Comparing methods with experiment: hole mobility at 300 K

### chalcopyrite ZnGeP2 (I-42d)
| source | value | notes |
|---|---|---|
| AMSET without the carriers' screening of phonons (r²SCAN's bands fitted to HSE06's, with spin-orbit coupling) | 435 cm²/(V s) | calculated |
| PBEsol on HSE06 bands with spin–orbit coupling | 449.3 cm²/(V s) | calculated |
| expt. | 20 cm²/(V s) | 1e+13 carriers per cm³, p-type |

### SrCu2O2 (I41/amd)
| source | value | notes |
|---|---|---|
| AMSET without the carriers' screening of phonons (r²SCAN's bands fitted to HSE06's, with spin-orbit coupling) | 3 cm²/(V s) | calculated |
| expt. | 0.46 cm²/(V s) | p-type, activated transport |

### half-Heusler LuNiSb (F-43m)
| source | value | notes |
|---|---|---|
| AMSET without the carriers' screening of phonons (r²SCAN's bands fitted to HSE06's, with spin-orbit coupling) | 574 cm²/(V s) | calculated |
| expt. | 107 cm²/(V s) | polycrystal, 300 K, Hall mobility, Hall coefficient and conductivity |

### cubic AlSb
| source | value | notes |
|---|---|---|
| PBEsol on HSE06 bands with spin–orbit coupling | 463.7 cm²/(V s) | calculated |
| expt. | 0.04 m²/(V s), or 400 cm²/(V s) | zincblende, 298 K |

### Se (P3121)
| source | value | notes |
|---|---|---|
| PBEsol on HSE06 bands with spin–orbit coupling | 73.27 cm²/(V s) | calculated |
| expt. | 5 cm²/(V s) | metallic |
| expt. | 0.15 cm²/(V s) | trigonal, single crystal, 1e+14 carriers per cm³, 298 K, Hall mobility, approximate, thermally activated mobility, not lattice-limited, Hall effect and conductivity |

### zinc-blende GaP (F-43m)
| source | value | notes |
|---|---|---|
| AMSET in r²SCAN | 203 cm²/(V s) | calculated |
| PBEsol on HSE06 bands with spin–orbit coupling | 237.9 cm²/(V s) | calculated |
| expt. | 150 cm²/(V s) | 298 K |

### chalcopyrite AgInTe2
| source | value | notes |
|---|---|---|
| AMSET without the carriers' screening of phonons (r²SCAN's bands fitted to HSE06's, with spin-orbit coupling) | 115 cm²/(V s) | calculated |
| expt. | 5.83 cm²/(V s) | polycrystal, 96% dense, 5.2e+16 carriers per cm³, 295 K, Hall mobility, Hall effect |
| expt. | 100 cm²/(V s) | - |

### chalcopyrite ZnSnP2
| source | value | notes |
|---|---|---|
| PBEsol on HSE06 bands with spin–orbit coupling | 248.1 cm²/(V s) | calculated |
| expt. | 55 cm²/(V s) | 295 K |

### ZnTe (F-43m)
| source | value | notes |
|---|---|---|
| PBEsol on HSE06 bands with spin–orbit coupling | 167.1 cm²/(V s) | calculated |
| expt. | 100 cm²/(V s) | 298 K |

### 2H beta-GaSe
| source | value | notes |
|---|---|---|
| AMSET without the carriers' screening of phonons (r²SCAN's bands fitted to HSE06's, with spin-orbit coupling) | 133 cm²/(V s) | calculated |
| expt. | 210 cm²/(V s) | hexagonal, along c |
| expt. | 60 cm²/(V s) | hexagonal, in the basal plane |

### zinc-blende GaN (F-43m)
| source | value | notes |
|---|---|---|
| PBEsol on HSE06 bands with spin–orbit coupling | 92.67 cm²/(V s) | calculated |
| expt. | 350 cm²/(V s) | zincblende |

### chalcopyrite CuGaTe2
| source | value | notes |
|---|---|---|
| AMSET without the carriers' screening of phonons (r²SCAN's bands fitted to HSE06's, with spin-orbit coupling) | 295 cm²/(V s) | calculated |
| expt. | 90 cm²/(V s) | 295 K, Hall mobility, Hall effect |

### Mg3Sb2 (P-3m1)
| source | value | notes |
|---|---|---|
| PBEsol on HSE06 bands with spin–orbit coupling | 243.6 cm²/(V s) | calculated |
| expt. | 82 cm²/(V s) | 298 K |
| expt. | 80 cm²/(V s) | - |

### half-Heusler LiZnAs
| source | value | notes |
|---|---|---|
| PBEsol on HSE06 bands with spin–orbit coupling | 203.8 cm²/(V s) | calculated |
| expt. | 30 cm²/(V s) | 1e+17 carriers per cm³, 295 K, Hall mobility, Hall effect |

### h-BN (P63/mmc)
| source | value | notes |
|---|---|---|
| PBEsol on HSE06 bands with spin–orbit coupling | 85.29 cm²/(V s) | calculated |
| expt. | 20 cm²/(V s) | hexagonal (h-BN) |

### t-Se
| source | value | notes |
|---|---|---|
| PBEsol on HSE06 bands with spin–orbit coupling | 47.62 cm²/(V s) | calculated |
| expt. | 0.15 cm²/(V s) | trigonal, single crystal, 1e+14 carriers per cm³, 298 K, Hall mobility, approximate, thermally activated mobility, not lattice-limited, Hall effect and conductivity |
| expt. | 5 cm²/(V s) | gray, 298 K |